Q: What does SCAN0 give for BaYCuS2Te (Cmcm) (using the BaLaCuS2Te cell parameters)?
A: The computed minimum direct band gap is 2.363 eV.

Q: What does r2SCAN0 give for Cu2MgCl4 (Aem2) (pressure: 0.5 GPa)?
A: The computed minimum direct band gap is 3.903 eV.

Task: estimate the r2SCAN+rVV10 result for TiMoSnS6 (R3).
Answer: computed minimum direct band gap 0.287 eV

Q: What does GW (G0W0@PBEsol) give for In5Ga3Se7S (P3m1) (+2.4% biaxial strain in (0001), no Poisson relaxation) (remark: doubtful: a single step from semilocal orbitals may not be sound here)?
A: The computed minimum direct band gap is 0.801 eV.

Task: estimate the HSE06@PBE result for scheelite-type CaMoO4 (I41/a) (+2% biaxial strain in (001), no Poisson relaxation).
Answer: computed minimum direct band gap 5.244 eV
Experimentally, unstrained CaMoO4 (tetragonal scheelite, I41/a) has a band gap of 4.5 eV (single crystal, optical absorption).

Q: What does HSE06+D3(BJ) give for HfZr2Se6 (P-31c) (+1% (0001) biaxial strain)?
A: The computed minimum direct band gap is 1.739 eV.

Task: estimate the PBE0 result for InAl3B2N6 (P3m1) (at 10 GPa).
Answer: computed minimum direct band gap 2.931 eV

Task: estimate the DD-RSH-CAM result for ordered BBr1.5I1.5 (Pm).
Answer: computed minimum direct band gap 5.942 eV

Task: estimate the DD-r2SCANH result for wadsleyite-type Zn2SiO4.
Answer: computed minimum direct band gap 5.505 eV
Experiment gives Zn2SiO4 (willemite, R-3) a band gap of 5.4 eV.

Task: estimate the AM05 result for MgSc2SnO6 (P-6m2).
Answer: computed minimum direct band gap 1.512 eV

Q: What does DFT-LDA give for HfAl2F8 (C2/m) (using the HfGa2F8 cell parameters)?
A: The computed minimum direct band gap is 2.793 eV.

Q: What does HSE give for KLi2AcBi2 (P-3m1)?
A: The computed minimum direct band gap is 1.338 eV.

Task: estimate the rSCAN result for Sr9Te2SeC9 (P-62m).
Answer: computed minimum direct band gap 1.665 eV

Q: What does evGW0@r2SCAN give for Ti3Pt4Bi4 (I-42m) (+2% biaxial strain in the (100) plane, other dimensions held)?
A: The computed minimum direct band gap is 0.956 eV.

Task: estimate the HSE06+D3(BJ) result for C9H3I2NO2S (C2/c).
Answer: computed minimum direct band gap 3.607 eV and hole eff. mass (directional harmonic avg.) 3.345 mₑ

Q: What does GW (G0W0@PBE) give for Rb2Pt3S4 (Fmmm) (-3% (001) biaxial strain)?
A: The computed minimum direct band gap is 2.401 eV.

Q: What does r2SCAN+D3(BJ) give for Sr2CaI6 (C2/m)?
A: The computed minimum direct band gap is 4.181 eV.

Task: estimate the PBE0 result for C6N6O3 (P21) (pressure: 2 GPa).
Answer: computed minimum direct band gap 4.677 eV

Q: What does DFT-LDA give for C10H10Cl2CdN6O2 (P-1)?
A: The computed minimum direct band gap is 2.403 eV.

Task: estimate the rSCAN result for NaLiSn4Cl10 (I422) (pressure: 6 GPa).
Answer: computed minimum direct band gap 2.977 eV

Task: estimate the evGW@r2SCAN result for cotunnite-type SnCl2 (Pnma).
Answer: computed minimum direct band gap 4.334 eV
When it is measured, the band gap is 3.9 eV (300 K, diffuse reflectance).

Task: estimate the HSE result for Ca2AsN3 (Cmc21).
Answer: computed minimum direct band gap 4.051 eV

Q: What does DSH give for Cs2InH5 (P4/mmm) (+2% axial strain along [110] at fixed cross-section)?
A: The computed minimum direct band gap is 4.159 eV.

Task: estimate the M06-SX result for BaAg2GeSe4 (I-42m) (using the BaAg2SiSe4 cell parameters).
Answer: computed minimum direct band gap 1.590 eV
In experiments on unstrained BaAg2GeSe4 (orthorhombic, I222), the band gap is 1.57 eV.